First-principles data

Calculations on C5H5FBrN (space group P21/m) with HSE06+D3 yield a volume of 13 A^3/atom. With PET-OMat-S (machine-learned potential), we obtain for Al₃B₃N₃P₂Sb (space group P31m, no. 157) (biaxial ε∥ = +0.75%, (0001) plane) a volume of 13 A^3/atom. With PET-OMat-S (machine-learned potential), we obtain for CoInMn₂N (space group P4/mmm, no. 123) (biaxial ε∥ = -1%, (001) plane) a volume of 12 A^3/atom. Calculations on BeRbSb (space group P6₃/mmc, no. 194) with r²SCAN yield a volume of 30 A^3/atom. With r²SCAN, we obtain for LiScTe₂ (space group Imm2, no. 44) a volume of 26 A^3/atom. With PBEsol, we obtain for Br₆MgSbTl (space group P312, no. 149) a volume of 34 A^3/atom. Calculations on Al₂S₂Se₃Zn₂ (space group P3̄m1, no. 164) with rev-vdW-DF2 yield a volume of 21 A^3/atom. With r²SCAN, we obtain for Cu3GaTe4 (space group I-42m) a volume of 26 A^3/atom. With PET-OMAD-S (machine-learned potential), we obtain for Al₄As₄HgS (space group R3m, no. 160) a volume of 23 A^3/atom. With PET-MAD-S 1.6 (machine-learned potential), we obtain for YNiSb (space group F-43m) (-1.6% biaxial strain in the (001) plane) a volume of 21 A^3/atom. As measured, unstrained YNiSb (F-43m) has a volume of 20.96 Å³/atom (diffraction). With BEEF-vdW, we obtain for ordered LiSrAs₀.₇₅P₀.₂₅ (space group Pm, no. 6) (at 1 gigapascals) a volume of 23 A^3/atom. With PET-OMat-S (machine-learned potential), we obtain for Al₃CuRh (space group I4mm, no. 107) a volume of 14 A^3/atom.